Simulation summary

With optB88-vdW, we obtain for orthorhombic ordered W$_{0.5}$Mo$_{0.5}$Al (Pmmm, #47) a density of states N(E) averaged over approximately E$_{F}$ ± 0.2 eV of 0.652 states/eV per atom. With GGA-PBEsol, we obtain for trigonal CaBa$_{2}$H$_{6}$ (P$\bar{3}$m1, #164) a minimum optical phonon frequency ω$_{min}$ at the Γ point (imaginary modes negative) of -296.0 1/cm, a mean electronic dielectric constant ε$_{∞}$ of 5.031, a direction-averaged n(0) of 2.243 and a refractive index difference n$_{e}$ − n$_{o}$ of 0.104. With LDA, we obtain for cubic TaAlPbSrO$_{6}$ (F$\bar{4}$3m, #216) (remark: doubtful: it includes the strain energy of another functional's geometry) a mixing enthalpy with respect to Fm$\bar{3}$m Sr$_{2}$AlTaO$_{6}$ and Fm$\bar{3}$m Pb$_{2}$AlTaO$_{6}$ of -0.178 meV atom⁻¹. With PET-OMAD-S (machine-learned potential), we obtain for bcc vanadium (uniaxial [111] strain of +1.5%) a strain energy per atom of -0.133 meV atom⁻¹ and a uniaxial stress (tension positive) of -0.216 GPa. Calculations on tetragonal AgWHf$_{2}$ (P4/mmm, #123) with HSE06 yield a calculated band gap of 0.00 eV. With AM05, we obtain for tetragonal PdNb$_{3}$ (P4/mmm, #123) an avg. Fermi velocity v$_{F}$ of 3.654 10⁵ m/s. With PET-OMat-S (machine-learned potential), we obtain for monoclinic BiMn$_{3}$I$_{3}$ (Pm, #6) (remark: not the ground state) an atomic volume of 39.1 Å^3/atom. With r²SCAN, we obtain for hexagonal dipotassium diselenide (KSe) (P$\bar{6}$m2, #187) a minimum optical phonon frequency ω$_{min}$ at the Γ point (imaginary modes negative) of 69.68 1/cm, a κ$_{l}$,avg (300 K) of 0.784 W m⁻¹ K⁻¹, a basal-plane (⊥ c) lattice thermal conductivity at T = 300 K of 0.878 W m⁻¹ K⁻¹, a κ$_{L}$ along the c axis at 300 K of 0.594 W m⁻¹ K⁻¹ and an average κ$_{L}$ at 300 K (isotopically pure) of 0.786 W m⁻¹ K⁻¹. Calculations on RbRhSe2 (R-3m) with r²SCAN yield a unit cell dimension a of 3.880 Å, a cell length c of 22.19 Å, a density of 5.963 g/cm³ and an average nearest-neighbour interatomic distance of 2.745 Å. Calculations on rhombohedral AuSr (R$\bar{3}$m, #166) with vdW-DF-C09 (remark: without LO-TO splitting) yield a highest-frequency Γ mode without LO–TO splitting of 144 1/cm. With MACE-MPA-0 (machine-learned potential), we obtain for Cu3AsS4 (Pmn21) (+1% biaxial strain in the (100) plane, other dimensions held) (remark: without LO-TO splitting) a highest-frequency Γ mode without LO–TO splitting of 287 1/cm. With SevenNet-0 (machine-learned potential), we obtain for rhombohedral Sc$_{2}$AsPO$_{6}$ (R3m, #160) a compression modulus of 67 GPa. Calculations on orthorhombic NiPtSi$_{2}$ (Pmc2$_{1}$, #26) (with the lattice vectors of CoNiSi$_{2}$) with HSE06 yield a density of states N(E) averaged over approximately E$_{F}$ ± 0.2 eV of 0.165 states/eV per atom. With LDA, we obtain for NbSn3S8 (P-3m1) (at 2 GPa) (remark: without LO-TO splitting) a highest-frequency Γ mode without LO–TO splitting of 347 1/cm. With HSE06, we obtain for monoclinic PtPd$_{3}$Ba$_{4}$Te$_{4}$ (C2, #5) a hole effective mass (harmonic mean over directions) of 0.270 mₑ and a mixing enthalpy with respect to I41md BaPdTe and I41md BaPtTe of 0.686 meV atom⁻¹. With GGA-PBEsol, we obtain for orthorhombic SnGe$_{2}$N$_{4}$ (Imma, #74) (under biaxial strain of +1.5% in the (010) plane) a minimum optical phonon frequency ω$_{min}$ at the Γ point (imaginary modes negative) of 98.83 1/cm, a κ$_{l}$,avg (300 K) of 21.14 W m⁻¹ K⁻¹ and an average κ$_{L}$ at 300 K (isotopically pure) of 21.94 W m⁻¹ K⁻¹. With GGA-PBEsol, we obtain for CsLaS2 (R3m) a largest normal-mode wavenumber at the simulation cell's Brillouin-zone center of 239.2 1/cm. Calculations on T-yttrium niobate (+2.4% (001) biaxial strain, out-of-plane dimension fixed) with HSE06 yield a calculated minimum direct band gap of 5.518 eV. In experiments on unstrained YNbO4 (monoclinic fergusonite, C2/c), the band gap is 4.55 eV (powder, UV-vis diffuse reflectance). Calculations on rhombohedral gallium(II) sulfide (GaS) (R$\bar{3}$m, #166) (uniaxial [11$\bar{2}$0] strain of -2%) with revPBE0 yield a calculated minimum direct band gap of 3.569 eV. As measured, GaS (3-layer polytype, R-3m) has a band gap of 2.55 eV (film, room-temperature photoluminescence). With r²SCAN, we obtain for tetragonal ordered RuNiGe$_{0.5}$Si$_{0.5}$ (P4mm, #99) (with the lattice vectors of Pt$_{2}$Ni$_{2}$GeSi) a density of states N(E) averaged over approximately E$_{F}$ ± 0.2 eV of 0.470 states/eV per atom, a spin polarisation of the electronic states near the Fermi level of -46.16 %, a highest spin moment of any atom of 1.196 μB, a polarization-averaged intraband plasma energy of 3.014 eV, a ħω_p,ab of 2.995 eV and a Drude plasma frequency for light polarized along c of 3.052 eV. With r²SCAN, we obtain for tetragonal SnYLa$_{2}$N (P4/mmm, #123) a density of states N(E) averaged over approximately E$_{F}$ ± 0.2 eV of 0.695 states/eV per atom, a polarization-averaged intraband plasma energy of 4.045 eV, a ħω_p,ab of 4.000 eV, a Drude plasma frequency for light polarized along c of 4.133 eV, an orientation-averaged ρλ product of 14.82 10⁻¹⁶ Ω m² and a (ρλ)_ab of 15.26 10⁻¹⁶ Ω m². Calculations on cubic strontium iron niobate (Sr$_{2}$FeNbO$_{6}$) (Fm$\bar{3}$m, #225) with WC (remark: not the ground state; doubtful: the run may have ended in a false, metastable or unconverged electronic or spin state) yield a density of states N(E) averaged over approximately E$_{F}$ ± 0.4 eV of 0.436 states/eV per atom, a spin polarisation of the electronic states near the Fermi level of -45.75 % and a highest spin moment of any atom of 1.355 μB. With PET-MAD-S 1.6 (machine-learned potential), we obtain for orthorhombic AgV$_{5}$ (Cmmm, #65) a formation enthalpy of 0.16 eV atom⁻¹. Calculations on orthorhombic Sc$_{4}$As$_{3}$Se (Cmmm, #65) with r²SCAN yield a minimum optical phonon frequency ω$_{min}$ at the Γ point (imaginary modes negative) of 109.0 1/cm. With HSE06+BSE, we obtain for tetragonal BiCaO$_{2}$I (I4mm, #107) (with the lattice vectors of PbBiO$_{2}$I) a median optical excitation energy of 5.573 eV. With r2SCANh, we obtain for rhombohedral Cs$_{2}$LaKI$_{6}$ (R3, #146) a calculated band gap of 4.72 eV. With SOGGA, we obtain for hexagonal InPtZr (P$\bar{6}$2m, #189) a minimum optical phonon frequency ω$_{min}$ at the Γ point (imaginary modes negative) of 74.08 1/cm. Calculations on cubic MnCrNb$_{2}$ (Fm$\bar{3}$m, #225) with GGA-PBEsol yield a compression modulus of 231 GPa. With MACE-MPA-0 (machine-learned potential), we obtain for orthorhombic SnHfO$_{4}$ (Pnc2, #30) an atomic volume of 12.4 Å^3/atom. Calculations on tetragonal SnZn$_{2}$In$_{3}$ (P4/mmm, #123) with SOGGA yield a calculated band gap of 0.00 eV. Calculations on tetragonal BiZnTa (I4/mmm, #139) with HSE06 yield a minimum optical phonon frequency ω$_{min}$ at the Γ point (imaginary modes negative) of 69.19 1/cm. With HSE06, we obtain for tetragonal Ga$_{4}$Co$_{3}$V (P4/mmm, #123) a formation enthalpy of -0.11 eV atom⁻¹.